At the the study of a defect (r2SCAN, against HSE06's band edges) level, H in an interstitial position (H_i) in rhombohedral NaNbO3 (sodium niobium oxide) in R3c, no. 161 shows an energy of formation of the defect with the Fermi energy at the gap centre, in the growth limit that favours it of -0.08 eV.

At the r2SCAN level, orthorhombic Y2BiO2 in Amm2, no. 38 shows a volume of 21.4 Å^3/atom.

At the r2SCAN level, orthorhombic GaRhSe3 in Pnma, no. 62 shows an elastic shear modulus of 19 GPa and an elastic modulus of 49 GPa.

At the r2SCAN level, Ta3Au2C2 in P-3m1 shows an elastic shear modulus of 66 GPa and an elastic modulus of 179 GPa.

According to HSE06, triclinic Cr2VBO6 in P-1, no. 2 has a calculated VBM–CBM gap of 2.90 eV.

At the r2SCAN level, alpha-iron disilicide shows a volume of 12.2 Å^3/atom. Measurements on FeSi2 (P4/mmm) find a volume of 12.47 Å³/atom (diffraction).

According to r2SCAN, rhombohedral Zr4Rh2B11 in R-3m, no. 166 has a compression modulus of 251 GPa.

According to r2SCAN+rVV10, Zr2SeS3 in R-3m has a volume of 24.0 Å^3/atom.

According to r2SCAN, tetragonal Y3Zr2Sn2Sb in P4/nmm, no. 129 has a calculated VBM–CBM gap of 0.00 eV.

According to r2SCAN, a neutral Sn vacancy in SnWO4 in Pnna has a M_tot(with vacancy) − M_tot(pristine) of 0.00 Bohr magnetons.

According to r2SCAN, Nb2Ge in Pnma (elements: metals) has a lowest formation energy of an AB + BA antisite defect pair of 4.21 eV.

At the optB86b-vdW level, orthorhombic Cs2LiAlAs2 in Ibam, no. 72 shows a volume of 28.5 Å^3/atom.

At the r2SCAN+rVV10 level, monoclinic SrBiTaO4F2 in Pc, no. 7 shows an elastic shear modulus of 49 GPa and an elastic modulus of 122 GPa.

According to r2SCAN, orthorhombic CaAlCrO4 in Pnma, no. 62 has a volume of 9.8 Å^3/atom.

At the HSE06 level, rhombohedral GaSi2As in R3m, no. 160 shows a calculated minimum vertical gap between the valence and conduction bands of 1.66 eV.

At the r2SCAN+rVV10 level, Sr2Bi2W3SiO16 in P-4 shows an E_form of -2.51 eV per atom.